Within LDA, Y3O2 (R-3m) is found to have a calculated band gap E_g of 0.0 eV.

Y4N2STeSe (P1) was studied in M06-SX, where its calculated band gap E_g equals 2.0 eV.

Within LDA, MnMoP2 (P63/mmc) is found to have a calculated band gap E_g of 0.0 eV.

MnZn3Te4 (R3m) (up-up-down spin configuration) was studied in TPSSh, where its calculated band gap E_g equals 1.9 eV.

Within PBEsol+D3, beta-InSe (-1% biaxial strain parallel to (0001)) is found to have a calculated band gap E_g of 0.5 eV. In the lab, unstrained InSe (P63/mmc) shows a band gap of 1.28 eV.

HfZr3Ti3Al (P3m1) was studied in OFR2, where its calculated band gap E_g equals 0.0 eV.

Within HSE06, Fe3Co3Ni (I4mm) is found to have a calculated band gap E_g of 0.0 eV.

Within PBEsol, Ba3Ag3AuIn2 (Cm) (-0.5% biaxial strain parallel to (100)) is found to have a calculated band gap E_g of 0.0 eV.

Within HSE06, PbCdSe2 (P3m1) is found to have a calculated band gap E_g of 1.4 eV.

Na4CdAs2 (R-3m) (+2.4% (0001) biaxial strain, out-of-plane dimension fixed) was studied in evGW0@r2SCAN, where its calculated band gap E_g equals 1.3 eV.

K3Na2AuO2Te (P-4m2) was studied in PBEsol, where its calculated band gap E_g equals 1.6 eV.

Ta4N5 (I4/m) (-4.5% uniaxial strain along [100]) was studied in PBEsol, where its calculated band gap E_g equals 0.0 eV.